Simulation summary

GGA-PBEsol predicts that Ta3WC4 (#12) (ordered C2/m structure with 46% unlike-atom pairs) (remark: doubtful: it includes the strain energy of another functional's geometry) has a heat of formation of -0.45 eV atom⁻¹.
Experiment gives unstrained CuI (F-43m) an electron mass of 0.3 m_e (from emission band temperature shift, exciton-electron collision emission). PBE+D3 gives CuI (#156) (ε_biax = +1% in the (0001) plane) an electron effective mass of 0.23 m0.
GGA-PBE gives TiSi (#65) (+4.5% biaxial (001) strain at constant perpendicular cell length) (remark: without LO-TO splitting) a highest-frequency Γ mode without LO–TO splitting of 305 cm^-1.
GGA-PBEsol predicts that Ge2Si (#44) (under 4 GPa) (remark: doubtful) has an electron effective mass of 0.25 m0.
PET-OMat-S (machine-learned potential) predicts that A-La2O3 (ε_biax = +1% in the (0001) plane) has an E_strain of 2.141 meV/atom and an average of the two in-plane principal stresses (tension taken as positive) of 2.032 GPa.
r²SCAN predicts that LiLaPbP2 (#47) has a DOS within ~0.2 eV of EF of 0.262 states/eV per atom.
r²SCAN gives InGaPSb (Pmm2) (+2% biaxial strain in the (001) plane, other dimensions held) an E_strain of 8.454 meV/atom and an average of the two in-plane principal stresses (tension taken as positive) of 2.421 GPa.
In experiments on Ir (Fm-3m), the volume is 14.15 Å³/atom (diffraction). PET-OMat-S (machine-learned potential) gives Ir (#227) an atomic volume of 15.6 Å^3/atom.
r²SCAN gives Hf3As4 (#220) a heat of formation of -0.91 eV atom⁻¹.
GGA-PBEsol predicts that ordered Ta0.25Nb0.75Co2 (#156) (in the ferromagnetic phase) has an atomic volume of 12.2 Å^3/atom.
GGA-PBEsol gives CrFeGe (#189) a unit-cell parameter a of 6.213 angstrom, a c-axis length of 3.322 angstrom, a density of 8.096 g cm⁻³ and a mean distance to the closest neighbouring atom of 2.381 angstrom.
PET-OMAD-S (machine-learned potential) gives Hf2CSn MAX phase a heat of formation of -0.85 eV atom⁻¹.
GGA-PBEsol predicts that NbMoN2 (#44) (+3% biaxial (001) strain at constant perpendicular cell length) has a DOS within ~0.2 eV of EF of 0.382 states/eV per atom, an E_strain of 47.66 meV/atom and an average of the two in-plane principal stresses (tension taken as positive) of 23.37 GPa.
MACE-MPA-0 (machine-learned potential) predicts that WNbIrPt (#25) (remark: without LO-TO splitting) has a highest-frequency Γ mode without LO–TO splitting of 191 cm^-1.
Experiment gives ZnI2O6 (monoclinic, P21) a = 5.465, b = 10.952, c = 5.129 Å (300 K, c setting, powder XRD, on the paper's own axes). Experiment gives unstrained ZnI2O6 (phase not stated) a density of 5.063 g/cm³ (278 K). r²SCAN predicts that ZnI2O6 (#4) (ε_biax = -1.5% in the (001) plane) has a unit-cell parameter a of 5.414 angstrom, a lattice constant b of 5.042 angstrom, a c-axis length of 9.530 angstrom, a density of 5.300 g cm⁻³, a mean distance to the closest neighbouring atom of 1.846 angstrom and a shortest bond length from O to its first coordination sphere of 1.819 angstrom.
GGA-PBEsol gives BaCu2PAs (#99) a heat of formation of -0.35 eV atom⁻¹.
GGA-PBE gives Pb4Sn3S5Se2 (#160) (remark: doubtful: the gap is so narrow that the bands may be crossed or inverted) a computed E_gap of 0.02 eV.
r²SCAN predicts that TaSiCSn (Pmm2) (at 10 GPa) has a unit-cell parameter a of 2.915 angstrom, a lattice constant b of 2.988 angstrom, a c-axis length of 7.235 angstrom, a density of 8.953 g cm⁻³, a mean distance to the closest neighbouring atom of 2.102 angstrom and a shortest bond length from Ta to its first coordination sphere of 2.643 angstrom.
LDA predicts that TiSi2O6 (#21) (ε_biax = -1.2% in the (100) plane) has a maximum distance from O to its first-shell neighbors of 1.784 angstrom and an out-of-plane strain ε⊥ for the (100) orientation of 1.225 %.
GGA-PBE gives CoCu2Ag (#10) a net magnetization of 0.37 Bohr magnetons per atom.
GGA-PBE predicts that SnSi5C6 (P3m1) has a K0 of 192 GPa.
r²SCAN predicts that In3GaH12 (R-3m) has a Debye temperature (elastic) of 383.0 K.
MS2 predicts that a free-standing 2D crystal of WTe2 (in-plane uniaxial ε = +1%, ⊥ shortest lattice translation) has a DOS within ~0.2 eV of EF of 0.167 states/eV per atom.
GGA-PBEsol gives Pd3Ni3GeSi2 (#6) (+3% uniaxial strain parallel to [100]) a maximum distance from Ni to its first-shell neighbors of 2.883 angstrom and a mean transverse normal strain of -1.244 %.
revPBE predicts that La3NaAu2O6 (C2/m) has a computed minimum direct band gap of 3.048 eV.
In experiments on unstrained SiC (6H, P63mc), the electron mass is 0.61 m_e. mBJ gives moissanite-6H (SiC) (+1.6% biaxial (0001) strain at constant perpendicular cell length) an electron effective mass of 0.52 m0.
PBE+D3(BJ) predicts that ordered WS1.25Se0.75 (#6) (ε_biax = -0.5% in the (001) plane) has a unit-cell parameter a of 5.511 angstrom, a lattice constant b of 3.183 angstrom, a c-axis length of 12.43 angstrom, a density of 8.627 g cm⁻³, a mean distance to the closest neighbouring atom of 2.436 angstrom and a shortest bond length from Se to its first coordination sphere of 2.520 angstrom.
MACE-MPA-0 (machine-learned potential) gives wurtzite InN (P63mc) (+3% biaxial strain in the (0001) plane, other dimensions held) a lowest zone-center optical phonon frequency (negative if imaginary) of 93.49 cm^-1.
GGA-PBE gives BaNiSnTe4 (#82) (ε_biax = +0.75% in the (001) plane) an out-of-plane strain ε⊥ for the (001) orientation of -0.605 %.
In experiments on unstrained TiO2 (anatase, I41/amd), the hole mass is 0.8 m_e. GGA-PBEsol gives rutile (TiO2) (-3% biaxial (001) strain at constant perpendicular cell length) a directional harmonic mean hole mass ⟨1/mh*⟩⁻¹ of 1.881 m0, an E_strain of 32.29 meV/atom and an average of the two in-plane principal stresses (tension taken as positive) of -17.12 GPa.
SevenNet-0 (machine-learned potential) predicts that TaMoW2 (F-43m) has a Hill-averaged shear modulus GH of 41.62 GPa, an aggregate Young's modulus Y (VRH) of 118.9 GPa, an elastic stiffness c11 of 328.7 GPa, an elastic stiffness c12 of 247.8 GPa, an elastic stiffness c44 of 42.41 GPa and a Hill-averaged Poisson ratio of 0.428.
LDA predicts that sudovikovite (PtSe2) (remark: doubtful: it relaxed to a cell whose proportions differ from the given one's by over 8%) has a lowest zone-center optical phonon frequency (negative if imaginary) of 165.6 cm^-1.